{"formula": "CsCl-type TiCo", "case": "-1.5% uniaxial strain along [111]", "xc": "MEAM (force field)", "V/N [Å3/atom]": 12}
{"formula": "Pb₂HfZrO₆", "sg": "No. 123", "xc": "GGA-PBEsol", "remark": "without LO-TO splitting", "highest phonon wavenumber at q = 0 (without LO–TO splitting) [cm-1]": 765}
{"formula": "SiGe", "sg": "No. 8", "case": "-1.5% uniaxial strain along [100]", "xc": "revTPSS", "remark": "doubtful: the gap is so narrow that the bands may be crossed or inverted", "computed energy gap [eV]": 0.1, "measured": "Si0.5Ge0.5 (alloy, amorphous): optical gap 1.43 eV (film, hydrogenated a-Si,Ge:H, about 50 at.% Ge, magnetron sputtered, Tauc plot)"}
{"formula": "Ag2PdPbO4", "sg": "I-4m2", "xc": "GGA-PBE", "V/N [Å3/atom]": 14}
{"formula": "RbCoPBr", "sg": "No. 9", "xc": "revPBE", "total magnetic moment per atom [Bohr magnetons per atom]": 0.5}
{"formula": "GeSiO₄", "sg": "No. 5", "case": "-2.4% biaxial strain in the (001) plane", "xc": "MACE-MPA-0 (machine-learned potential)", "E(ε) − E(0) [meV per atom]": 4.035, "average in-plane stress (tensile positive) [GPa]": -1.690}
{"formula": "KLaHf2O6", "sg": "I-42m", "xc": "GGA-PBEsol", "heat of formation [eV atom⁻¹]": -3.3}
{"formula": "PtPdGeSi", "sg": "No. 31", "xc": "GGA-PBE", "heat of formation [eV atom⁻¹]": -0.5}
{"formula": "trigonal tellurium", "case": "at 2 GPa", "xc": "DFT-LDA", "computed energy gap [eV]": 0.0, "measured": "Te (P3121) at ambient pressure: band gap 0.33 eV (bulk)"}
{"formula": "La₂ScAlO₆", "sg": "No. 12", "xc": "DFT-LDA", "conduction-band effective mass [m₀]": 0.89}
{"formula": "hcp Ir", "sg": "P63/mmc", "case": "-2% biaxial strain in the (0001) plane", "xc": "GGA-PBE", "V/N [Å3/atom]": 14, "measured": "unstrained Ir (Fm-3m): volume 14.15 Å³/atom (diffraction)"}
{"formula": "CdZnTe2", "sg": "R3m", "xc": "PET-MAD-S 1.6 (machine-learned potential)", "V/N [Å3/atom]": 32}
{"formula": "Ca₃P₂As₄Cl₄", "sg": "No. 156", "case": "on the lattice of Pb3P2As4Cl4", "xc": "DFT-LDA", "remark": "doubtful", "density of states within about 0.4 eV of the Fermi energy [states/eV per atom]": 0.392}
{"formula": "BaSrRuO4", "sg": "I4mm", "case": "-4.5% biaxial strain in the (001) plane, other dimensions held", "xc": "GGA-PBEsol", "density of states within about 0.2 eV of the Fermi energy [states/eV per atom]": 0.383, "E(ε) − E(0) [meV per atom]": 79.41, "average in-plane stress (tensile positive) [GPa]": -22.92}
{"formula": "In₂GeSiO₇", "sg": "No. 8", "xc": "PBEsol+D3(BJ)", "remark": "doubtful: it includes the strain energy of another functional's geometry", "heat of formation [eV atom⁻¹]": -2.0}
{"formula": "InGa₂Al₂N₅", "sg": "No. 160", "case": "-0.8% biaxial strain in the (11-20) plane", "xc": "GGA-PBEsol", "conduction-band effective mass [m₀]": 0.19}